DFT results

crystal & symmetry & system & method & remark & result & observed \\
\hline
Sc2In3BN6 & Cm & - & GGA-PBE & - & lattice constant a 12.27 Å; lattice constant b 3.515 Å; lattice constant c 7.811 Å; density 5.317 g/cm³; mean distance to the nearest neighbour 1.951 Å; β of the conventional cell 101.1 ° & - \\
SnO & - & free-standing 2D crystal, ε_xx = +4.8%, other strain components zero, x ∥ shortest lattice vector & GGA-PBE & doubtful & hole mass (harmonic mean over directions) 3.656 m_e & - \\
AgBiTa4O12 & P-1 & - & GGA-PBE & - & mean electron mass 3.94 electron masses & - \\
cubic Mg & Fm-3m & - & SevenNet-l3i5 (machine-learned potential) & - & shear modulus (Hill average) 9.10 GPa; Young's modulus (Hill average) 25.16 GPa; Poisson's ratio (Hill average) 0.383; longitudinal speed of sound in a polycrystal 5.220 km/s; transverse speed of sound in a polycrystal 2.277 km/s; elastic Debye temperature 269.2 K & Mg (P63/mmc): shear modulus = 17.4 GPa (300 K), Poisson's ratio = 0.29 (>99% pure), longitudinal speed of sound = 5750 m/s, transverse speed of sound = 3050 m/s (mean value); Mg (hcp, P63/mmc): Young's modulus = 44.8 GPa, Debye temperature = 330 K (298 K, calorimetric) \\
orthorhombic Ca2PbO4 & Pbam & - & r²SCAN & - & calculated smallest direct gap 2.150 eV & - \\
cubic Sc6MgCdC2 & Fm-3m & - & GGA-PBEsol & - & volume 18.7 Å³ per atom & - \\
cubic FePd & Pm-3m & - & r²SCAN & not the ground state & net moment 1.81 μB per atom & Fe0.5Pd0.5 (alloy, Fm-3m): saturation moment per atom = 1.586 μB \\
orthorhombic W2Si & Ibam & - & r²SCAN & - & density of states within about 0.4 eV of the Fermi level 0.527 states/eV per atom & - \\